DFT results

Crystal	Space group	System	measured	Functional	Result
MgLa2Zn4Si3	C222, no. 21	Si-site Sb (SbSi) (4-fold site), 1 in 9	-	DFT (PBEsol)	lattice constant a 5.949 Å; lattice constant b 5.960 Å; lattice constant c 10.76 Å; mean distance from the doped site to its 4 nearest neighbours 2.773 Å; change in volume per atom 2.184 %
GdAuCu4	F-43m, no. 216	Cu-site Fe (FeCu), 1 in 16	-	DFT (PBEsol)	lattice constant a 7.042 Å; mean distance from the doped site to its 6 nearest neighbours 2.480 Å; change in volume per atom 0.110 %
LiInSe2	I4_1/amd, no. 141	Se-site Sb (SbSe), 1 in 16	-	DFT (r2SCAN)	lattice constant a 5.645 Å; lattice constant c 11.24 Å; mean distance from the doped site to its 6 nearest neighbours 2.976 Å; change in volume per atom 1.627 %
Nb2B3	Cmcm	-	-	DFT (r2SCAN)	lattice constant a 3.309 Å; lattice constant b 19.49 Å; lattice constant c 3.128 Å
ZrNi4Ga	F-43m, no. 216	-	-	DFT (r2SCAN)	lattice constant a 6.731 Å
HfFeRhAl	-	(110) film, about 9 Å thick	-	DFT (PBEsol)	lattice constant a 4.309 Å; lattice constant b 6.093 Å; mean distance to the nearest neighbour 2.578 Å; height between the outermost atoms 6.578 Å
zircon-type YVO4	-	Y-site Pt (Pt_{Y}), 1 in 6	-	hybrid DFT (HSE06)	lattice constant a 7.170 Å; lattice constant c 6.250 Å; mean distance from the doped site to its 8 nearest neighbours 2.586 Å; change in volume per atom 1.073 %
Mg2AgGaS4	Fmm2, no. 42	-	-	hybrid DFT (HSE06)	lattice constant a 8.117 Å; lattice constant b 8.119 Å; lattice constant c 10.76 Å; density 3.319 g/cm³; mean distance to the nearest neighbour 2.361 Å; mean distance from Ga to its 4 nearest neighbours 2.283 Å
Mn2Ga5	P4/mbm	-	a = 8.859, c = 2.709 Å (293 K, diffraction)	DFT (PBEsol)	lattice constant a 8.651 Å; lattice constant c 2.648 Å
K2NaInI4	P2/m	-	-	hybrid DFT (HSE06)	lattice constant a 8.520 Å; lattice constant b 4.926 Å; lattice constant c 8.591 Å; β of the conventional cell 109.3 °
B-Nb2O5	-	-	a = 12.73 Å (crystal structure determination, on the paper's own axes)	DFT (r2SCAN)	lattice constant a 12.79 Å; lattice constant b 4.893 Å; lattice constant c 5.578 Å
1T-CrS2	-	-	-	r²SCAN+D3(BJ)	lattice constant a 3.066 Å; density 3.999 g/cm³; mean distance to the nearest neighbour 2.288 Å; mean distance from Cr to its 6 nearest neighbours 2.288 Å